DFT results

ordered AlAs0.5Sb0.5 (space group R3m, No. 160), (11-20) facet, 8.5 Å film by PBE => average nearest-neighbor distance ⟨d_NN⟩ 2.521 angstrom, film thickness t from the outermost nuclear positions 7.297 angstrom, min. internuclear distance 2.456 angstrom
InGa2SbBi2 (space group P3m1, No. 156), Pb_{Ga} (next to 4 Bi), 1 in 8 by PBEsol => N(E) within ~0.4 eV of E_F 0.160 states/eV per atom
HgZn3Te4 (space group P3m1), neutral Hg-on-Zn antisite (site 1 of 3), 32-atom cell, from the pure elements by PBE => defect formation enthalpy ΔH_f 0.61 eV
Ni3Sb (space group Pmmn, No. 59), (100) facet, 6.4 Å film by PBE => average nearest-neighbor distance ⟨d_NN⟩ 2.572 angstrom, film thickness t from the outermost nuclear positions 4.531 angstrom, min. internuclear distance 2.546 angstrom
Zr2GaBi (space group Amm2, No. 38) by PET-OMAD-S (machine-learned potential) => shear modulus (VRH average) 36.11 GPa, polycrystalline Young's modulus (Hill) 96.66 GPa, VRH Poisson's ratio 0.338, longitudinal sound speed in the polycrystalline material 4.077 km s⁻¹, speed of sound (shear waves, polycrystal) 2.015 km s⁻¹, θ_D from elastic constants 242.1 K
ordered PdGe0.5Si0.5 (space group P21/m, No. 11) by MACE-MPA-0 (machine-learned potential) => softest optical mode frequency at q = 0 (negative if unstable) 81.34 cm⁻¹
NbS2, two-dimensional structure by PBEsol (remark: doubtful) => N(E) within ~0.4 eV of E_F 0.664 states/eV per atom
LiAsSe2 (space group C2/m, No. 12) by r2SCAN => volume 22.5 Å³ per atom; vs experimental value: LiAsSe2 (Cc): volume = 21.74 Å³/atom (100 K, diffraction)